Simulation summary

* intermetallic BaNiSn$_{2}$ [R$\bar{3}$m, No. 166]: DFT (LDA) formation energy from the elements -0.53 eV/atom
* PtTeBr2 [P21/m]: r2SCAN+rVV10 CBM effective mass 0.43 m_0
* intermetallic ScPdCuSn [F$\bar{4}$3m, No. 216]: hybrid DFT (HSE06) bulk modulus 120 GPa
* Ni3Zn3Al [R-3m]: DFT-PBEsol formation energy from the elements -0.29 eV/atom
* intermetallic YAuInAl$_{4}$ [P4/mmm, No. 123]: DFT (r2SCAN) formation energy from the elements -0.35 eV/atom
* GaSiP [R3m]: DFT (r2SCAN) arithmetic mean of the Voigt and Reuss shear moduli 61.21 GPa, E$_{VRH}$ 149.6 GPa, c$_{11}$ 177.4 GPa, c$_{12}$ 52.46 GPa, c$_{13}$ 35.48 GPa
* intermetallic Ba$_{2}$ZnIn$_{3}$ [Cm, No. 8], with the lattice vectors of Ba$_{2}$MgIn$_{3}$: vdW-DF-C09 DOS near E$_{F}$ (about ±0.2 eV) 0.518 states/eV per atom
* NaLiZrSe3 [C2/m]: PET-MAD-S 1.6 (machine-learned potential) (remark: without LO-TO splitting) maximum zone-center phonon frequency (no LO-TO splitting) 281 cm^-1
* K$_{2}$O$_{8}$PbSe$_{2}$ [R$\bar{3}$m, No. 166], ε$_{biax}$ = -0.8% in the (11$\bar{2}$0) plane: DFT (r2SCAN) average ε$_{∞}$ 3.095, polarization-averaged long-wavelength refractive index 1.759
* Nb3Mo3Al2 [R32]: SCAN DOS near E$_{F}$ (about ±0.2 eV) 0.926 states/eV per atom
* Cs6AgAuO2 [P-6m2]: r2SCAN50 cell volume per atom 40.2 A^3/atom
* Cl6 Li2 Rb1 Y1 [R-3]: hybrid DFT (HSE06) formation energy from the elements -2.23 eV/atom
* barium gold magnesium silicide (BaAuMg$_{2}$Si) [I4mm, No. 107]: hybrid DFT (HSE06) cell volume per atom 24.6 A^3/atom
* intermetallic Ta$_{3}$W$_{2}$ [I4/mmm, No. 139]: DFT (r2SCAN) phonon contribution to the basal-plane electrical resistivity at room temperature 9.047 uOhm cm, 300 K lattice-scattering resistivity along c 14.23 uOhm cm, electron-phonon coupling constant λ 0.546, electronic MFP λ$_{e}$ (T = 300 K) 7.494 nm [expt.: Ta0.6W0.4 (alloy, Im-3m): resistivity 31 μΩ cm (polycrystal, powder metallurgy, read from smoothed curve)]
* CsTlIn2Cl4 [P2/m]: TASK computed lowest direct bandgap 4.108 eV
* AlCMo$_{2}$ MAX phase: DFT-PBEsol computed energy gap 0.00 eV
* intermetallic NiIr$_{7}$ [Fm$\bar{3}$m, No. 225]: PBEsol+DMFT largest screened d-shell local moment in the paramagnetic phase 0.334 μB, largest instantaneous d-electron local moment 1.050 μB, m*/m$_{band}$ 1.193
* HgS (mercury(II) sulfide) [P4$_{2}$/mnm, No. 136]: Stillinger-Weber (force field) cell volume per atom 27.1 A^3/atom [expt.: HgS (F-43m): volume 25.05 Å³/atom (diffraction)]
* ordered Mg$_{0.25}$Cd$_{0.5}$Hg$_{0.25}$Se [P3m1, No. 156]: DFT-PBEsol (remark: doubtful: the gap is so narrow that the bands may be inverted) direction-averaged hole mass m$_{h}$ (harmonic mean) 0.107 m_0
* magnesium palladium oxide (Mg$_{2}$PdO$_{4}$) [Cmmm, No. 65]: vdW-DF3-opt1 (remark: without LO-TO splitting) maximum zone-center phonon frequency (no LO-TO splitting) 589 cm^-1
* ordered Sc$_{0.5}$In$_{0.25}$Al$_{0.25}$N [P4mm, No. 99]: MGGAC computed lowest direct bandgap 1.097 eV
* TiWMoSi6 [Fmm2]: PET-MAD-S 1.6 (machine-learned potential) lowest optical phonon frequency at Γ (imaginary shown as negative) 149.5 cm^-1
* HfSSe$_{5}$Zr$_{2}$ [P3m1, No. 156]: r2SCAN+D3(BJ) CBM effective mass 0.52 m_0
* ZnCo3N [Pm-3m]: DFT-PBEsol (remark: doubtful: the cell and its end members may not have kept one structure) ΔH$_{mix}$ relative to Co$_{4}$N (Pm$\bar{3}$m) and Zn$_{4}$N (Pm$\bar{3}$m) -290.9 meV per atom